Task: estimate the r2SCAN+rVV10 result for ThTiO4 [I41/amd].
Answer: computed band gap 4.32 eV

Q: What does HSE06 give for tetragonal SrCa2F6 [I4/mmm, no. 139]?
A: The computed band gap is 9.23 eV.

Task: estimate the HSE06 result for vysotskite (palladium sulfide).
Answer: computed band gap 0.85 eV
Experimentally, it has a band gap of 1.6 eV.

Task: estimate the HSE06 result for tetragonal Li2MgCdAs2 [P-4m2, no. 115].
Answer: computed band gap 1.55 eV

Q: What does HSE06 give for La3ScO6 [Ia-3]?
A: The computed band gap is 3.97 eV.

Task: estimate the r2SCAN+rVV10 result for YInO3 [Pnma].
Answer: computed band gap 3.46 eV
Experimentally, YInO3 (P63cm) has a band gap of 3.8 eV (powder, diffuse reflectance edge).

Q: What does HSE06 give for triclinic Y16CoSe15S16 [P1, no. 1]?
A: The computed band gap is 0.00 eV.

Q: What does r2SCAN+rVV10 give for SnHPO3 [P21/c]?
A: The computed band gap is 3.67 eV.